Simulation summary

formula; symmetry; case; theory; remark; magnetic moment [μB/atom]; observed
Heusler MnCo2Ti; Fm-3m; -; PBE; -; 1.23; -
cubic VMg4N4; P-43m; -; r2SCAN+rVV10; -; 0.11; -
orthorhombic TiCaAsBr; Pmm2; -; HSE06; -; 0.49; -
KAlVO4; Cm; -; PBE+U; -; 0.00; -
MoTiSe4; -; sheet, on the lattice of HfTiSe4; revPBE; -; 0.16; -
Mn6InGaC2; P4/mmm; -; WC; -; 1.02; -
MnFeCo; P3m1; +2.4% uniaxial strain along [11-20], other dimensions held; PBEsol; doubtful; 0.11; -
rhombohedral MnCrO3; R-3; -; RPBE; -; 0.20; -
monoclinic VTiO4; Pc; under biaxial strain of +1.5% in the (001) plane; PBE; -; 0.17; -
rhombohedral CdCo4Fe2Si; R-3m; -; PBEsol; -; 1.25; -
L10 PtCo; P4/mmm; under 6 GPa; r2SCAN; -; 1.21; PtCo (P4/mmm) at ambient pressure: net moment = 1.2 μB/atom
rhombohedral BiLa2FeO6; R-3; -; PBEsol; -; 0.50; -
tetragonal Pd2MnBa; P4/mmm; -; LDA; -; 1.11; -
tetragonal NiAgEuP2; I-4m2; -; PBEsol; -; 1.35; -
Ca2FeMoBi4; P-4m2; -; PBE; -; 0.32; -
rhombohedral V2O3; -; (10-10)-plane biaxial strain: -3%, cell clamped out of plane; r2SCAN; doubtful: the cells may be in different spin or electronic states, so their differences needn't come from the stated change; 0.46; -